Simulation summary

| Formula | Symmetry | lab value | Functional | Remark | Cell volume per atom [Å3/atom] |
|---|---|---|---|---|---|
| tetragonal AgAlLa4 | P4/mmm | - | MACE-MPA-0 (machine-learned potential) | - | 31 |
| D019 trititanium aluminide | - | volume = 16.72 Å³/atom (300 K, diffraction) | DFT (PBEsol) | - | 16 |
| monoclinic Co5Ir2 | C2/m | - | DFT (PBEsol) | - | 11 |
| HfTiS2 | Imm2 | - | PET-OMAD-S (machine-learned potential) | - | 16 |
| tetragonal Al5Ni2Ti | I4/mmm | - | DFT (r2SCAN) | - | 14 |
| orthorhombic Co2Ni3RuTa2 | Amm2 | - | r²SCAN+rVV10 | - | 12 |
| tetragonal AgTbTe2 | P-421m | - | DFT (r2SCAN) | not the ground state | 30 |
| trigonal nickel(II) selenide | P-3m1 | NiSe (P63/mmc): volume = 15.55 Å³/atom (diffraction) | DFT-LDA | - | 17 |
| Cr4Ga | I4/m | - | hybrid DFT (HSE06) | - | 12 |
| TaO2 | P21/c | TaO2 (I41/a): volume = 11.31 Å³/atom (diffraction) | r²SCAN+D3(BJ)-ATM | - | 12 |
| trigonal F6HgNaRb | P312 | - | DFT (r2SCAN) | - | 19 |
| K2Li2HfSe4 | C2/m | - | DFT (PBEsol) | - | 24 |
| Sc6Bi2SbSe3 | C2/m | - | optPBE-vdW | - | 24 |
| orthorhombic Cu2PbSe4Zn | Fmm2 | - | DFT (PBEsol) | - | 23 |
| monoclinic Ag2Ga3Y2 | C2/m | - | DFT (PBEsol) | - | 20 |
| monoclinic As3Na2Pb4Rb2Sb | Cm | - | DFT (PBEsol) | - | 32 |